hexagonal hafnium tungsten nitride (HfWN$_2$) (space group P$\bar{6}$m2) by PET-OMat-S (machine-learned potential) → shear modulus (Hill average) 190.1 GPa, Young's modulus (Hill average) 472.6 GPa, elastic constant C11 561.0 GPa, elastic constant C12 146.6 GPa, elastic constant C13 185.5 GPa, elastic constant C33 608.4 GPa
Sr2HfSnO6 (space group P4/m) by DFT (r2SCAN) → mean electron effective mass 0.47 electron masses
Heusler Cu$_2$NiSn by DFT (r2SCAN) → formation energy 0.07 eV per atom [experiment: Cu2NiSn (alloy, Fm-3m): formation enthalpy -56.39 kJ/mol (298 K, tin solution drop calorimetry)]
trigonal ordered NbS$_{0.5}$SeTe$_{0.5}$ (space group P3m1), P3m1 ordered phase, 19% dissimilar pairs by r2SCAN+D3(BJ) → formation energy -0.92 eV per atom
rhombohedral tin hafnium oxide (SnHfO$_3$) (space group R$\bar{3}$), under biaxial strain of +3% in the (0001) plane by GW (G₀W₀@PBEsol) → theoretical smallest direct gap 4.687 eV
rhombohedral Ta$_2$CS (space group R$\bar{3}$m), under biaxial strain of -1.2% in the (10$\bar{1}$0) plane by PET-OMAD-S (machine-learned potential) → volume 13.3 Å³ per atom
orthorhombic hafnium nickel silicide (HfNiSi) (space group Pnma) by DFT-PBE → net magnetic moment 0.00 μB per atom
monoclinic copper scandium tungsten oxide (CuScW$_2$O$_8$) (space group P2) by DFT-PBEsol → volume 11.3 Å³ per atom
orthorhombic ruthenium iridium vanadium oxide (RuIr$_2$VO$_8$) (space group Cmm2) by DFT-PBEsol → volume 10.3 Å³ per atom
monoclinic CoNiGeSi (space group P2$_1$), uniaxially strained by +2.4% along [100] by DFT-PBE → density of states within about 0.2 eV of the Fermi level 0.483 states/eV per atom, energy relative to the unstrained cell 3.210 meV/atom, uniaxial stress, positive in tension 3.430 GPa
monoclinic TiSiC$_2$ (space group Cm), under biaxial strain of +1.2% in the (001) plane by DFT-PBE → lattice constant a 37.30 Å, lattice constant b 3.248 Å, lattice constant c 5.558 Å, density 3.456 g/cm³, mean distance to the nearest neighbour 1.941 Å, shortest distance from C to its first shell of neighbours 1.875 Å
CuAu-ordered InGaP2 (space group P-4m2), +2% biaxial strain in the (001) plane, other dimensions held by PET-OMat-S (machine-learned potential) → energy relative to the unstrained cell 8.327 meV/atom, mean in-plane stress, positive in tension 2.683 GPa